DFT results

rev-vdW-DF2 run on orthorhombic Sn4SSe3 (Pmm2, orthorhombic), on the lattice of Zn4SSe3 finished: calculated band gap = 0.00 eV [experimental value: unstrained Sn4SSe3 (alloy, Pnma): band gap 0.94 eV (300 K)]
r²SCAN run on β-V2N (P-31m) (remark: doubtful: it includes the strain energy of another functional's geometry) finished: energy of formation = -1.10 eV per atom [experimental value: formation enthalpy -264.5 kJ/mol, or -0.9138 eV/atom (298 K)]
GGA-PBEsol run on orthorhombic Mo2RhPt (Pmm2, orthorhombic), +1.6% biaxial strain in the (100) plane, other dimensions held finished: mean distance to the nearest neighbour = 2.760 Å, shortest distance from Mo to its first shell of neighbours = 2.758 Å, longest distance from Mo to its first shell of neighbours = 2.818 Å
PBE+D3(BJ) run on monoclinic Sb2SSeI2 (P2_1/m, monoclinic), -2.4% uniaxial strain along [001], other dimensions held (remark: doubtful) finished: hole mass (harmonic mean over directions) = 0.942 m_e
BLYP run on C16 Zr2Ni (I4/mcm, tetragonal), +3% biaxial strain in the (100) plane finished: density of states within about 0.2 eV of the Fermi level = 1.062 states/eV per atom
GGA-PBE run on WMoS4, sheet finished: ionization potential = 5.78 eV
LDA (VWN) run on fcc LaH3, +1% uniaxial strain along [110], other dimensions held finished: calculated band gap = 0.00 eV [experimental value: unstrained LaH3 (Fm-3m): optical gap 1.87 eV]
GGA-PBEsol run on rhombohedral VTaSiN (R3m, rhombohedral), at 1.5 GPa finished: lattice constant a = 2.961 Å, lattice constant c = 19.33 Å, density = 9.299 g/cm³, mean distance to the nearest neighbour = 2.181 Å, mean distance from the Ta site to its 3 nearest neighbours = 2.151 Å
GFN1-xTB (tight binding) run on monoclinic InGaN2 (Cm, monoclinic), +0.5% uniaxial strain along [010] finished: energy relative to the unstrained cell = 0.123 meV/atom, uniaxial stress, positive in tension = 0.533 GPa
r²SCAN run on rhombohedral Sb (R-3m, rhombohedral), +1% biaxial strain in the (0001) plane finished: volume = 31.7 Å³ per atom [experimental value: unstrained Sb (R-3m): volume 30.14 Å³/atom (diffraction)]
WC run on CaBe2Ge2 (P4/nmm) (remark: doubtful: it includes the strain energy of another functional's geometry) finished: energy of formation = -0.34 eV per atom
MACE-MPA-0 (machine-learned potential) run on hexagonal RhPtCu6 (P-6m2, hexagonal) finished: shear modulus (Hill average) = 47.53 GPa, Young's modulus (Hill average) = 129.2 GPa, elastic constant C11 = 222.7 GPa, elastic constant C12 = 139.9 GPa, elastic constant C13 = 96.28 GPa, elastic constant C33 = 262.9 GPa